According to vdW-DF, WBa3S6 (space group Fm-3m) (remark: without LO-TO splitting) has a highest zone-center phonon of 430 cm⁻¹.

According to PET-MAD-S 1.6 (machine-learned potential), WCuPb2Se6 (space group I4/m) (remark: without LO-TO splitting) has a highest zone-center phonon of 251 cm⁻¹.

According to SevenNet-l3i5 (machine-learned potential), Nb2BiNaO6 (space group Fm-3m) (remark: without LO-TO splitting) has a highest zone-center phonon of 792 cm⁻¹.

At the MACE-MPA-0+D3(BJ) (machine-learned potential) level, TiHfBiLiO6 (space group F-43m) (remark: without LO-TO splitting) shows a highest zone-center phonon of 891 cm⁻¹.

At the PET-OMAD-S (machine-learned potential) level, ScKSTe (space group Pmm2) (remark: without LO-TO splitting) shows a highest zone-center phonon of 315 cm⁻¹.

According to PET-MAD-S 1.6 (machine-learned potential), AlYN2 (space group P-4m2) (remark: without LO-TO splitting) has a highest zone-center phonon of 614 cm⁻¹.

At the DFT (PBEsol) level, ordered Ga0.75Al0.25N (space group P-43m) (biaxially strained by -2% in the (001) plane) (remark: without LO-TO splitting) shows a highest zone-center phonon of 711 cm⁻¹.

According to r2SCAN+rVV10, boron arsenide (space group P63/mmc) (biaxially strained by -1% in the (0001) plane) (remark: without LO-TO splitting) has a highest zone-center phonon of 872 cm⁻¹. In experiments on unstrained BAs (zinc blende, F-43m), the highest zone-centre phonon is 697.7 cm⁻¹ (single crystal, Raman spectroscopy).

According to PET-OMat-S (machine-learned potential), NbZrN2 (space group P4/mmm) (uniaxially strained by -1% along [110]) (remark: without LO-TO splitting) has a highest zone-center phonon of 497 cm⁻¹.

At the DFT (PBEsol) level, CsCl-type ruthenium monosilicide (space group Pm-3m) (remark: without LO-TO splitting) shows a highest zone-center phonon of 237 cm⁻¹.

At the PBE+D3(BJ) level, PtSnS4 (space group P2/m) (remark: without LO-TO splitting) shows a highest zone-center phonon of 333 cm⁻¹.

At the SevenNet-l3i5 (machine-learned potential) level, Fe6LuGe3Si3 (space group P-6m2) (remark: without LO-TO splitting) shows a highest zone-center phonon of 397 cm⁻¹.

According to PBEsol+D3, a freestanding sheet of PbSrPBr (remark: without LO-TO splitting) has a highest zone-center phonon of 283 cm⁻¹.

According to DFT (LDA), WSnSe4 (space group P-6m2) (remark: without LO-TO splitting) has a highest zone-center phonon of 277 cm⁻¹.

According to DFT (PBE), cubic zinc telluride (remark: without LO-TO splitting) has a highest zone-center phonon of 167 cm⁻¹. When it is measured, the highest zone-centre phonon is 177 cm⁻¹ (zinc blende, single crystal, 300 K, off-resonance Raman).

At the PET-MAD-S 1.6 (machine-learned potential) level, a freestanding sheet of SnSSe (remark: without LO-TO splitting) shows a highest zone-center phonon of 333 cm⁻¹.